First-principles data

r2SCAN0 predicts that AlGa2InO6 in Cm, No. 8 (uniaxial strain ε = +2.4% along [100]) has a calculated E_g (direct) of 5.055 eV.
HSE06@PBE gives zinc-blende GaSb in F-43m a calculated E_g (direct) of 0.965 eV. In experiments on it, the band gap is 0.72 eV (sphalerite).
DFT-LDA predicts that ClI3Li4 in P3m1, No. 156 has an electron effective mass m* of 0.36 m_e.
DFT-LDA predicts that hcp La in P63/mmc (-2.4% uniaxial strain along [11-20]) has an average DOS within approximately ±0.2 eV of the Fermi level of 1.650 states/eV per atom, a mean Fermi velocity ⟨v_F⟩ of 4.044 10⁵ m/s, a strain energy of 2.051 meV/atom and a σ_uniaxial (tensile > 0) of -0.965 GPa.
r²SCAN gives a two-dimensional crystal of GeSb2Se4 (+2% in-plane uniaxial strain perpendicular to the shortest lattice vector, other dimensions fixed) (remark: doubtful) an electron affinity (EA) of 4.85 eV.
r²SCAN gives Li4AlGa3O8 in P1 (-1.2% biaxial strain in the (001) plane) a strain energy of 1.994 meV/atom and an average in-plane stress (tensile positive) of -1.980 GPa.
rigid-ion Morse (force field) predicts that ScAl3O6 in R3 (-0.5% biaxial strain in the (0001) plane) has a cell volume per atom of 9.2 Å³ per atom.
GGA-PBE predicts that Zr2TiVSi4 in Pmmm has a cell volume per atom of 16.0 Å³ per atom.
GGA-PBEsol gives cubic perovskite GeO3Ti a VRH Poisson's ratio of 0.304, a polycrystalline longitudinal sound velocity of 7.984 km/s, an isotropic aggregate V_S of 4.240 km/s and a Debye temperature (elastic) of 628.4 K.
PET-OMAD-S (machine-learned potential) predicts that Ta3NbWMo3 in Cmm2 (+0.5% biaxial strain in the (001) plane) has a strain energy of 0.583 meV/atom and an average in-plane stress (tensile positive) of 1.180 GPa.
PBEsol+D3 predicts that trigonal Te in P3121 (remark: without LO-TO splitting) has a highest Γ-point phonon frequency of 127 cm^-1. Experimentally, it has a highest zone-centre phonon of 142 cm⁻¹ (crystalline tellurium, Raman scattering).
GGA-PBE gives Cd4HgS6Zn in Cm, No. 8 (at p = 4 GPa) a cell volume per atom of 23.6 Å³ per atom.
DFT-LDA gives NiTe2 in Pa-3, No. 205 a polycrystalline longitudinal sound velocity of 4.269 km/s, an isotropic aggregate V_S of 2.226 km/s and a Debye temperature (elastic) of 269.2 K.
GGA-PBEsol predicts that CSi13 in R3, No. 146 has a cell volume per atom of 18.2 Å³ per atom.
PW91 predicts that CdP4STi4 in I4/mmm, No. 139 has an average DOS within approximately ±0.2 eV of the Fermi level of 0.760 states/eV per atom.
GGA-PBEsol predicts that Cd3Y2Pb3 in P-6m2 has an enthalpy of formation of -0.09 eV per atom.
GGA-PBEsol predicts that HgTe3Zn2 in P63mc, No. 186 (remark: without LO-TO splitting) has a highest Γ-point phonon frequency of 195 cm^-1.
DFT-LDA predicts that GeN2OSi in P21, No. 4 ((100) biaxial strain, ε = +2%) (remark: doubtful) has a harmonic mean of the directional hole effective masses of 5.121 m_e.
SevenNet-l3i5+D3(BJ) (machine-learned potential) predicts that CdS5Zn4 in P3m1, No. 156 ((0001) biaxial strain, ε = -2%) has a strain energy of 6.637 meV/atom and an average in-plane stress (tensile positive) of -2.645 GPa.
vdW-DF-C09 gives CHfN2Ti2 in Immm, No. 71 (at p = 4 GPa) an average DOS within approximately ±0.2 eV of the Fermi level of 0.325 states/eV per atom.
PET-OMat-S (machine-learned potential) gives CMn3Sn in Pm-3m, No. 221 ((001) biaxial strain, ε = +1%) a strain energy of 1.952 meV/atom and an average in-plane stress (tensile positive) of 2.475 GPa.
GGA-PBEsol gives normal spinel Ga2MnO4 (uniaxial strain ε = +1.5% along [110]) (remark: doubtful) a harmonic mean of the directional hole effective masses of 2.058 m_e.
SevenNet-l3i5 (machine-learned potential) gives a two-dimensional crystal of Ge2SSe (strained +4% along both in-plane axes) (remark: without LO-TO splitting) a highest Γ-point phonon frequency of 279 cm^-1.
GGA-PBEsol predicts that GeRb2S3 in C2/m, No. 12 ((001) biaxial strain, ε = +3%) has a strain energy of 3.928 meV/atom and an average in-plane stress (tensile positive) of 0.834 GPa.